| Crystal | Space group | Case | Theory | Remark | Volume per atom [Å^3/atom] | observed |
|---|---|---|---|---|---|---|
| ZrIrCuZn | I-4m2 | - | HSE06 hybrid DFT | - | 15.4 | - |
| TiAg3 | P63/mmc | -2% (0001) biaxial strain | HSE06 hybrid DFT | doubtful | 17.3 | - |
| wurtzite BeS | - | -0.75% (11-20) biaxial strain | SCAN0 | - | 14.1 | - |
| moncheite (PtTe2) | - | [11-20] axis strained uniaxially by -1% | r2SCAN meta-GGA | - | 26.1 | unstrained PtTe2 (P-3m1): volume = 24.43 Å³/atom (diffraction) |